DFT results

Q: What does DFT (PBEsol) give for ScBiSbInO6 [R3] (pressurized to 2 GPa)?
A: The static dielectric constant is 26.5.

In the lab, unstrained YInO3 (P63cm) shows a static permittivity of 10 (295 K, impedance spectroscopy).
Q: What does DFT (PBEsol) give for YInO3 [Pnma] (-0.8% biaxial strain parallel to (010))?
A: The static dielectric constant is 25.9.

Q: What does MACE-MPA-0 (machine-learned potential) give for SiSn [P-6m2]?
A: The mean atomic volume is 27.6 Å³ per atom.

Task: estimate the SevenNet-0 (machine-learned potential) result for W6Al2GaC3 [Cm].
Answer: E_f -0.10 eV per atom